Calculated properties

We ran HSEsol on NbNi5 (F-43m) and found that its density of states within about 0.4 eV of the Fermi energy is 0.473 states/eV per atom.

When L12 VCo₃ is calculated with r2SCAN meta-GGA, the a-axis length is 3.476 Å, the crystal density is 9.005 g/cm^3, the average nearest-neighbor distance ⟨dNN⟩ is 2.458 Å and the mean separation ⟨d⟩ between cobalt and its 12 closest neighbors is 2.458 Å. Experiment gives VCo3 (Pm-3m) a = 3.562 Å (polycrystal, X-ray diffraction).